Calculated properties

With DFT (PBEsol), we obtain for Ag3Li (space group I4/mmm) (biaxially strained by +1.5% in the (001) plane) a lattice parameter a of 4.052 Å, a c of 7.883 Å, a volumetric mass density of 8.480 g/cm^3, an avg. NN distance rNN of 2.827 Å, a smallest first-neighbour distance of silver of 2.827 Å and a maximum first-shell bond length around silver of 2.866 Å.
Calculations on Ba2SI2 (space group Ibam) (uniaxial strain ε = -1.5% along [010]) with PET-MAD-S 1.6 (machine-learned potential) yield an energy relative to the unstrained structure of 0.957 meV atom⁻¹ and a tension-positive uniaxial stress of -0.461 GPa.
Calculations on CdSr2TeO6 (space group C2/m) with DFT (PBEsol) yield a volumetric mass density of 6.229 g/cm^3, an avg. NN distance rNN of 2.073 Å, a lattice parameter a of 9.918 Å, a cell length b of 5.728 Å, a c of 5.841 Å and a conventional unit-cell parameter β of 124.8 °.
With mBJ, we obtain for ZrHf2GeO8 (space group Cm) a calculated Eg (direct) of 5.187 eV.
Calculations on Pt3MgN3F3 (space group Pm) with DFT (PBE) yield a formation energy of -0.5 eV/atom.
Calculations on PbS2O5 (space group P21/c) with HSE06@PBE yield a calculated electronic band gap of 5.0 eV.
Calculations on MnZr2Na2F14 (space group C2/m) with PBE+U yield a total magnetic moment per atom of 0.2 μ_B/atom.
Calculations on Co8TaTi3 (space group R3m) with EAM (force field) yield an incompressibility of 169 GPa.
With DFT (PBEsol), we obtain for Al2GaB2N5 (space group Cm) (uniaxial strain ε = -1% along [001]) a calculated electronic band gap of 2.9 eV.
Calculations on AlGa2P3 (space group P3m1) with DFT-LDA yield a volume of 20 A^3/atom.
Calculations on rock-salt BaTe (space group Fm-3m) with DFT (PBEsol) yield a Voigt-Reuss-Hill Poisson ratio ν_VRH of 0.264, a longitudinal acoustic velocity (polycrystalline average) of 3.276 km/s, a shear sound speed (polycrystalline) of 1.857 km/s and an elastic-constant Debye temperature TD of 176.9 K.
Calculations on λ-Ta2O5 (10 GPa) with HSE06@PBE yield a calculated electronic band gap of 4.1 eV. Experiment gives Ta2O5 (phase not stated) at ambient pressure a band gap of 3.9 eV.
Calculations on nantokite (CuCl) with HSE06 hybrid DFT yield a calculated Eg (direct) of 2.399 eV. Measurements on CuCl (F-43m) find a band gap of 3.35 eV (298 K, direct).
With PBE+D3(BJ), we obtain for W3MoS2Se6 (space group P3m1) (+1.2% uniaxial strain along [11-20]) an average transverse strain of -0.207 %.
Calculations on Mo4S4SeTe3 (space group Cm) (biaxially strained by -0.8% in the (100) plane) with SevenNet-l3i5+D3(BJ) (machine-learned potential) yield a volume of 20 A^3/atom.
With MACE-MPA-0 (machine-learned potential), we obtain for ideal β-cristobalite GeO2 (space group Fd-3m) a volume of 21 A^3/atom. Measurements on GeO2 (P42/mnm) find a volume of 9.23 Å³/atom (diffraction).
With PBE+U, we obtain for Sn12GdNa10 (space group I-43m) a volume of 31 A^3/atom.
With DFT (PBEsol), we obtain for AlGaCu2O4 (space group P-3m1) (biaxially strained by -1% in the (0001) plane) (remark: doubtful) a directional harmonic mean hole mass ⟨1/mh*⟩⁻¹ of 4.186 m_0.
With DFT-LDA, we obtain for TlMgH3 (space group Pm-3m) (biaxially strained by +1% in the (110) plane) a calculated Eg (direct) of 2.764 eV.
With r2SCAN meta-GGA, we obtain for ZrHfLaNaO6 (space group I-4) a calculated electronic band gap of 4.4 eV.
Calculations on SnSiGe2 (space group R3m) (-0.5% biaxial strain in the (10-10) plane) with PET-OMat-S (machine-learned potential) yield an energy relative to the unstrained structure of 0.526 meV atom⁻¹ and a ⟨σ∥⟩ (tension positive) of -0.628 GPa.
Calculations on ScIn2GaN4 (space group Cm) (-1.5% biaxial strain in the (001) plane, other dimensions held) with SevenNet-0 (machine-learned potential) yield an energy relative to the unstrained structure of 6.481 meV atom⁻¹ and a ⟨σ∥⟩ (tension positive) of -4.918 GPa.
Calculations on a two-dimensional structure of TaS2 with WC yield an E_vac − EF of 6.0 eV.
Calculations on Bi2AuAgK4 (space group C2/m) (+1% (100) biaxial strain, out-of-plane dimension fixed) with DFT (PBE) yield an effective mass of electrons of 0.19 m_0.
Calculations on ZnCaC2O6 (space group R-3) with AM05 (remark: doubtful: it includes the strain energy of another functional's geometry) yield a formation energy of -1.8 eV/atom.
With MACE-MPA-0 (machine-learned potential), we obtain for NiIr2Si6 (space group Immm) a volume of 15 A^3/atom.
With DFT-LDA, we obtain for ordered Sn0.5Ge0.5S2 (space group P2/m) (shear strain of +4.5% between the [010] and [001] directions) an effective mass of electrons of 0.34 m_0.
Calculations on KScHf2O6 (space group Amm2) with DFT (PBE) (remark: doubtful) yield an effective mass of electrons of 2.12 m_0.
Calculations on Re2MnSr4O12 (space group R3m) with PBE+U yield a lattice parameter a of 5.697 Å and a c of 28.30 Å.
Calculations on Al2GaInN4 (space group P3m1) (uniaxial strain ε = +1% along [1-100]) with PET-OMAD-S (machine-learned potential) yield a volume of 12 A^3/atom.
With GFN1-xTB (tight binding), we obtain for Ga3PAs2 (space group P3m1) an isotropic shear modulus μ (Hill approximation) of 31.12 GPa, a Young's modulus E in the Hill approximation of 79.74 GPa, an elastic stiffness coefficient c11 of 107.3 GPa, an elastic stiffness coefficient c12 of 42.72 GPa, an elastic stiffness coefficient c13 of 33.32 GPa and an elastic stiffness coefficient c33 of 113.5 GPa.
Calculations on a two-dimensional structure of In2ZnS4 with MS2 yield a calculated electronic band gap of 0.0 eV.